1. NbTi$_{2}$Si$_{6}$ in C222, No. 21: revTPSS calculated electronic band gap 0.0 eV
2. 3C-silicon carbide: GW (G0W0@LDA) calculated electronic band gap 2.2 eV [expt.: band gap 2.4 eV (beta)]
3. WAs in I4$_{1}$md, No. 109, lattice fixed to that of TaAs: HSE06 calculated electronic band gap 0.0 eV
4. GaAlO3 in R32, R32 order with 29% unlike pairs: PBEsol calculated electronic band gap 4.0 eV [expt.: GaAlO3 (alloy, R-3c): band gap 6.45 eV (film, XPS energy-loss onset)]
5. Hf$_{4}$SO$_{7}$ in P1, No. 1, uniaxial strain ∥ [010]: +1%: HSE06@PBE calculated electronic band gap 4.8 eV
6. GaAl$_{2}$Sb$_{3}$ in P3m1, No. 156: HSE06@PBE calculated electronic band gap 1.1 eV
7. HgSnNAs in P3m1, No. 156: MS2 calculated electronic band gap 0.0 eV
8. CsCdI$_{2}$Br in Pmmm, No. 47: r2SCAN calculated electronic band gap 1.9 eV